| Compound | Space group | Case | Theory | Result | measured |
|---|---|---|---|---|---|
| monoclinic CdBe3S4 | P21 | (10-1) slab | r2SCAN+rVV10 | surface energy 0.69 J/m2 | - |
| orthorhombic LiTa4B5 | Cmcm | - | DFT (r2SCAN) | magnetic moment 0.00 μB/atom | - |
| orthorhombic LiTi2TaN4 | Pmma | (100) slab | DFT (r2SCAN) | surface energy 1.27 J/m2 | - |
| monoclinic PdAl2Se3 | Cc | - | DFT (r2SCAN) | bulk modulus 44 GPa | - |
| beryl (Be3Al2Si6O18) | - | - | DFT (r2SCAN) | formation energy -3.08 eV/atom | formation enthalpy -9007 kJ/mol (beryl, 298 K) |
| orthorhombic AgTaS3 | Cmcm | - | DFT (r2SCAN) | volume 18.6 Å³/atom | volume 18.39 Å³/atom (diffraction) |
| Zn3(OH)2S2 | Fdd2 | - | r2SCAN+rVV10 | density 3.95 g/cm³; energy above competing phases 55 meV/atom; cohesive energy 3.50 eV/atom | - |
| HfTe4 | P4/mcc | (110) surface | r2SCAN+rVV10 | surface energy 0.29 J/m2 | - |